{"compound": "Ba2TiPdO6", "space_group": "Fm-3m", "method": "BEEF-vdW", "remark": "without LO-TO splitting", "maximum zone-center phonon frequency (no LO-TO splitting) [1/cm]": 667}
{"compound": "ZrAg2Au", "space_group": "I4/mmm", "method": "GGA-PBEsol", "bulk modulus B [GPa]": 143}
{"compound": "Ta2WO8", "space_group": "Cm", "method": "SevenNet-0 (machine-learned potential)", "remark": "doubtful", "lowest optical-branch frequency at the BZ center (negative for an imaginary mode) [1/cm]": -27.37}
{"compound": "BaSrZnSi", "space_group": "R3m", "method": "r²SCAN+D3(BJ)", "average DOS within approximately ±0.2 eV of the Fermi level [states/eV per atom]": 0.412, "mean magnitude of the group velocity on the Fermi surface [10⁵ m/s]": 2.653}
{"compound": "BaFeZnF6", "space_group": "P312", "method": "HSE", "largest atomic spin magnetic moment [μ_B]": 3.635}
{"compound": "Nb2Si3C5", "space_group": "P3m1", "method": "OFR2", "average DOS within approximately ±0.2 eV of the Fermi level [states/eV per atom]": 0.379}
{"compound": "Cs2SeCl4Br2", "space_group": "I4/mmm", "method": "GLLB-SC", "theoretical direct band gap [eV]": 3.873}
{"compound": "Cu3AsSe4", "space_group": "P-43m", "method": "r²SCAN", "remark": "without LO-TO splitting", "maximum zone-center phonon frequency (no LO-TO splitting) [1/cm]": 214}
{"compound": "RbBaSrTlI6", "space_group": "R3", "method": "GGA-PBEsol", "remark": "doubtful", "harmonic mean of the directional hole effective masses [m0]": 2.275}
{"compound": "BaGa2O4", "space_group": "P2_1", "method": "r²SCAN+D4", "harmonic mean of the directional hole effective masses [m0]": 1.536}
{"compound": "fluorite-type BaCl2", "method": "GGA-PBEsol", "highest zone-center phonon frequency of the computed cell [1/cm]": 164.3}
{"compound": "Pb6S2SeTe3", "space_group": "C2/m", "method": "PET-MAD-S 1.6 (machine-learned potential)", "E_form [eV/atom]": -0.59}
{"compound": "ScMo5", "space_group": "P4/mmm", "method": "HSE", "average DOS within approximately ±0.2 eV of the Fermi level [states/eV per atom]": 0.629}
{"compound": "Ti2VC2N", "space_group": "C2/m", "method": "HSE03", "average DOS within approximately ±0.4 eV of the Fermi level [states/eV per atom]": 0.319}
{"compound": "HfZr3C4", "space_group": "Cm", "system": "on the lattice of HfZr3B4", "method": "r²SCAN", "average DOS within approximately ±0.2 eV of the Fermi level [states/eV per atom]": 0.140}
{"compound": "NbS2", "space_group": "R-3m", "method": "rVV10", "average volume per atom [A^3/atom]": 20.5}
{"compound": "CuSi2P3", "space_group": "Imm2", "system": "-1% (100) biaxial strain", "method": "mBEEF", "average volume per atom [A^3/atom]": 17.5}
{"compound": "Sc2AsTe", "space_group": "R-3m", "method": "HSE", "theoretical VBM–CBM gap [eV]": 0.00}
{"compound": "Ru4Cu3NiP4", "space_group": "P-43m", "method": "HSEsol", "theoretical VBM–CBM gap [eV]": 0.00}
{"compound": "Cu2GaAlO2Se2", "space_group": "C2", "method": "GGA-PBEsol", "remark": "without LO-TO splitting", "maximum zone-center phonon frequency (no LO-TO splitting) [1/cm]": 691}
{"compound": "XeF2", "space_group": "I4/mmm", "system": "pressurized to 4 GPa", "method": "DFT-LDA", "average volume per atom [A^3/atom]": 16.2}
{"compound": "orthorhombic CaZrO3", "space_group": "Pnma", "method": "rigid-ion Morse (force field)", "average volume per atom [A^3/atom]": 12.9, "observed": "volume 12.87 Å³/atom (diffraction)"}
{"compound": "Li5CuO4", "space_group": "C2/m", "system": "-0.5% (100) biaxial strain", "method": "HSE", "theoretical direct band gap [eV]": 3.177, "E_strained − E_unstrained [meV/atom]": 0.259, "mean biaxial stress (tension positive) [GPa]": -0.887}
{"compound": "Cs2HfBr5I", "space_group": "I4mm", "system": "+2% uniaxial deformation along [110]", "method": "GGA-PBEsol", "lowest optical-branch frequency at the BZ center (negative for an imaginary mode) [1/cm]": 17.77, "average high-frequency dielectric constant": 3.627, "long-wavelength refractive index n_∞ averaged over polarisation directions": 1.905}